First-principles data

Formula	Symmetry	Case	Method	Remark	Result	measured
trigonal Au1 Cu1 In2	No. 164	(10-10) facet, 14.6 Å thick film	PBEsol	doubtful	near-Fermi-level density of states (DOS, window half-width ≈ 0.2 eV) 0.395 states/eV per atom	-
BeO	P42/mnm	(001) surface, 6.7 Å film	GLLB-SC	-	theoretical band gap 9.9 eV	bulk BeO (wurtzite, P63mc): band gap 10.6 eV
demicheleite-(Cl) (BiSCl)	Pnma	neutral H interstitial, 24-atom cell, from the pure elements	PBEsol+D3	doubtful: it includes the strain energy of another functional's geometry	defect formation energy 0.8 eV	-
orthorhombic Mo1 Nb2 W4	No. 42	-	SCAN	-	theoretical band gap 0.0 eV	-
rhombohedral sodium bismuth disulfide (NaBiS2)	No. 166	(11-20) facet, 8.0 Å thick film	LDA	doubtful: it includes the strain energy of another functional's geometry	γ_surf 0.5 J/m^2	-
rhombohedral Co1 Mn1 N2	No. 160	(11-20) facet, 4.5 Å thick film	PBEsol	doubtful	mean nearest-neighbor separation 1.751 angstrom; extent of the slab's atomic coordinates along the surface normal 3.217 angstrom; minimum nearest-neighbour distance 1.681 angstrom	-
tetragonal Br8 Li6 V1	No. 139	S replacing Br (6-fold site), sublattice concentration 1/16	SCAN	-	total spin moment per cell 5 Bohr magnetons; largest local spin magnetic moment μ_spin 2.273 Bohr magnetons	-
MnFePtNi9	Amm2	-	PBEsol	-	near-Fermi-level density of states (DOS, window half-width ≈ 0.4 eV) 1.169 states/eV per atom; degree of spin polarisation around EF -33.92 %; largest local spin magnetic moment μ_spin 3.194 Bohr magnetons; mixing energy relative to Mn2PtNi9 and Fe2PtNi9 in the Cmmm structure 0.225 meV per atom	-
monoclinic Bi1 Sb1 Se2 Te1	No. 10	sheet, number of layers: 1	PBEsol+D3(BJ)	-	theoretical Eg^dir 1.214 eV	bulk Bi1 Sb1 Se2 Te1 (tetradymite solid solution, R-3m): band gap 0.3 eV (77 K, scanning tunneling spectroscopy)
orthorhombic Ge6 Nb1 Ta2	No. 21	(001) facet, 6.8 Å thick film	vdW-DF-cx	doubtful: it includes the strain energy of another functional's geometry	γ_surf 2.2 J/m^2	-
yttrium monoantimonide (YSb)	-	(001) film, ≈12 Å thick, Y → La substitution at the outermost Y sites	PBE	-	E_vac − EF 3.5 eV	-
orthorhombic O8 Pb1 Sn3	No. 65	(010) facet, 6.8 Å thick film	PBEsol	-	theoretical Eg^dir 0.722 eV	-
trigonal Li2 Si3 Zn1	No. 156	-	MACE-MPA-0 (machine-learned potential)	without LO-TO splitting	top zone-centre optical mode 328 cm⁻¹	-
hexagonal B1 C1 V1	No. 187	neutral vacancy on the C sublattice, 36 atoms/cell	LDA	-	average outward movement of the atoms coordinating the defect site 0.003 angstrom; maximum host-atom displacement 0.176 angstrom	-
hexagonal ordered TaAs0.5P0.5	No. 187	-	AM05	doubtful: it includes the strain energy of another functional's geometry	E_f -0.8 eV per atom	-
zincblende gallium bismide	-	S replacing Bi, sublattice concentration 1/16	PET-OMAD-S (machine-learned potential)	-	ΔE_sub -0.7 eV	-
monoclinic ordered Hf0.25Ti0.75O2	No. 10	F replacing O (site 2 of 4), 12.5% F doping	PBE	-	unit-cell parameter a 4.749 angstrom; b 3.054 angstrom; lattice parameter c 9.469 angstrom; mean distance between the dopant and its 3 nearest neighbours 2.167 angstrom; ΔV_atom/V_atom 2.682 %	-
monoclinic silicon(IV) selenide (SiSe2)	No. 15	-	PBE+D3(BJ)	-	theoretical maximum gap around the Fermi energy 1.475 eV; theoretical HOMO-LUMO gap 1.475 eV	SiSe2 (phase not stated): band gap 2.4 eV
monoclinic ordered Cd0.8Zn0.2Te	No. 8	neutral vacancy on the Te sublattice (site 1 of 5), 30 atoms/cell	PBEsol+D3	-	theoretical maximum gap around the Fermi energy 0.826 eV; theoretical HOMO-LUMO gap 0.826 eV	undoped Cd0.8Zn0.2Te (alloy, F-43m): band gap 1.57 eV (300 K, optical transmission cut-on)
tetragonal osmium(IV) oxide (OsO2)	No. 136	(001) facet, 11.2 Å thick film	LDA	-	E_vac − EF 4.5 eV	-
half-Heusler TiPtGe	-	(110) facet, 6.4 Å thick film	PBE	-	γ_surf 1.9 J/m^2	-
InGaAlN3	P3m1	neutral Ga-on-Al antisite (site 2 of 2), 36-atom cell	PBEsol	-	theoretical maximum gap around the Fermi energy 0.748 eV; theoretical HOMO-LUMO gap 0.748 eV	-
TaW2	Fmmm	(001) surface, 20.2 Å film	r2SCAN	-	E_vac − EF 4.9 eV	-
rhombohedral Bi	R-3m	(11-20) surface, 13.7 Å film	PBE	-	near-Fermi-level density of states (DOS, window half-width ≈ 0.2 eV) 0.318 states/eV per atom	-